First-principles data

r²SCAN+U+rVV10 gives CuMoCl₄ (P2₁/c, no. 14) a magnetic moment of 0.00 μ_B/atom. r²SCAN+U gives CoVO3 (P-1) a theoretical smallest valence-to-conduction band separation at the same k-point of 1.36 eV. r2SCAN gives Lu5IrSb3 (P63/mcm) a mass density of 10.96 g cm⁻³, a ΔE vs. competing phases of 162 meV atom⁻¹, an E_coh per atom of 4.98 eV/atom and a D(EF) of 0.55 per eV per atom. r2SCAN predicts that NiPtF₆ (R-3, no. 148) has a magnetic moment of 0.25 μ_B/atom. Experimentally, NiPtF6 (R-3) has a saturation moment per atom of 0.136 μB (LiSbF6 type, 4.2 K, magnetization vs 1/H). r²SCAN+U predicts that FeRuO₃ (Pc, no. 7) has a mean atomic volume of 10.1 Å3/atom. HSE06 gives lithium gallium sulfide (I-42d, no. 122) a theoretical Eg of 4.13 eV. Experiment gives LiGaS2 (Pna21) an optical gap of 4.02 eV (at 80 K, from a Tauc plot of absorption, on a single crystal). HSE06 predicts that CaLu2O2F4 (P-3m1) has a theoretical Eg of 6.77 eV. the Hubbard-I limit (on PBEsol, with multiplets scaled to measurement) predicts that Sm₂AgIn₃ (P3m1, no. 156) has an unoccupied 4f level position (EF = 0) of 0.75 eV and a valency of the lanthanide ion within Hubbard-I of 3. a learned potential, on a structure that the potential relaxed and DFT didn't gives CsBiCoO4 (P63) an equilibrium volume V0 from ML force field relaxation only (no DFT relaxation) of 19.96 Å3/atom, a MLIP formation energy (MLIP-relaxed structure, no DFT relaxation) of -1.138 eV/atom and a machine-learned force field energy above the hull of competing phases (MLFF-optimised geometry, not optimised by DFT) of 211 meV atom⁻¹. r2SCAN predicts that Ni₈Zn₅Sn₃ (Pm-3m, no. 221) has a magnetic moment of 0.00 μ_B/atom. r2SCAN gives LaY₂GaO₆ (Cc, no. 9) a mass density of 5.69 g cm⁻³ and an E_coh per atom of 6.61 eV/atom. r2SCAN predicts that BiCdO2Br (C2/m) has a mass density of 7.13 g cm⁻³ and an E_coh per atom of 3.31 eV/atom.